double perovskite Cs2NaScF6
functional: r2SCAN+rVV10
magnetic moment: 0.00 μB/atom

CaCo3B2 [No. 191]
functional: r2SCAN meta-GGA
volume: 10.6 Å³/atom

EuGe2-type SrGe2
functional: GGA-PBE
volume: 26.0 Å³/atom
experiment: volume = 25.11 Å³/atom (diffraction)

K3Lu(O2)3 [No. 189]
functional: HSE06 hybrid DFT
volume: 19.4 Å³/atom

Cs2WO4 [No. 227]
functional: r2SCAN+rVV10
shear modulus: 18 GPa
Young's modulus: 48 GPa

Ba4Mn3N6 [Pbcn]
functional: r2SCAN meta-GGA
magnetic moment: 0.00 μB/atom

Lu2S3 [No. 167]
functional: r2SCAN+rVV10
formation energy: -2.32 eV/atom

K5NaS3 [No. 44]
functional: HSEsol
volume: 31.2 Å³/atom

Sr5Ni3O12 [No. 2]
functional: r2SCAN+U
formation energy: -1.92 eV/atom

LiSbS2 [No. 33]
functional: r2SCAN meta-GGA
formation energy: -0.75 eV/atom

RbMgP [No. 129]
functional: HSE06 hybrid DFT
volume: 26.8 Å³/atom

CsLi3(N3)4 [C2]
functional: r2SCAN meta-GGA
volume: 15.4 Å³/atom

Ba3Sb2 [P-3m1]
functional: GGA-PBE
energy above competing phases: 21 meV/atom

KCaBi [No. 129], start: r²SCAN
functional: G0W0 from r2SCAN
least direct gap by G0W0 from r2SCAN: 2.05 eV
excess of the least direct gap over the band gap by G0W0 from r2SCAN: 0.14 eV

TiVIr3Zn [P4/nmm]
functional: r2SCAN meta-GGA
shear modulus: 110 GPa
Young's modulus: 289 GPa

RbZn4InSb4 [No. 79]
functional: r2SCAN meta-GGA
formation energy: -0.14 eV/atom

YbLu2Te4 [No. 166]
functional: r2SCAN+rVV10
formation energy: -1.58 eV/atom

Sr2ZnAs2 [No. 59]
functional: r2SCAN meta-GGA
density: 4.78 g/cm³
energy above competing phases: -61 meV/atom
cohesive energy: 3.31 eV/atom

SrIr3Ga2 [No. 191]
functional: r2SCAN meta-GGA
formation energy: -0.55 eV/atom

Ca3Mn4Si4 [No. 139], double counting: fixed, kelvin: 600
functional: PBEsol+DMFT at 600 K with a fixed double counting, paramagnetic
paramagnet's gap by DMFT: 0.0 eV
paramagnet's largest lasting local moment along one axis by DMFT: 3.1 μB
largest instantaneous local moment along one axis by DMFT: 3.35 μB

RhPtCu2Zn4 [No. 139]
functional: r2SCAN meta-GGA
volume: 13.2 Å³/atom

NaCuMnO4 [No. 6]
functional: r2SCAN+U
remark: the magnetic order is undecided
largest atomic moment: 2.69 μB
magnetisation: 0.15 T
lead of parallel spins over the best other order: -67.3 meV per magnetic atom

K2NaPrAs2 [No. 115]
functional: r2SCAN meta-GGA
density: 3.35 g/cm³
energy above competing phases: 33 meV/atom

Th2USb2As3 [No. 129]
functional: r2SCAN meta-GGA
largest atomic moment: 2.35 μB
size of the spin polarisation at Fermi level: 50 %

CaO2 [No. 15], start: r²SCAN
functional: G0W0 from r2SCAN
least direct gap by G0W0 from r2SCAN: 7.05 eV
excess of the least direct gap over the band gap by G0W0 from r2SCAN: 0.68 eV

ZnMn4O8 [Cm]
functional: r2SCAN+U
calculated least direct gap: 1.37 eV

NaLiBeO2 [No. 57]
functional: r2SCAN+rVV10
magnetic moment: 0.00 μB/atom

LiSrCa2 [No. 216]
functional: GGA-PBE
volume: 40.9 Å³/atom

BaBr2F8 [No. 97]
functional: GGA-PBEsol
density: 3.55 g/cm³

RbCu2Br3 [No. 63]
functional: r2SCAN meta-GGA
density: 4.40 g/cm³
cohesive energy: 3.00 eV/atom

Li2Au2Si [C2/m]
functional: r2SCAN meta-GGA
volume: 15.5 Å³/atom

LiTa2MoH6 [No. 12]
functional: r2SCAN meta-GGA
volume: 8.2 Å³/atom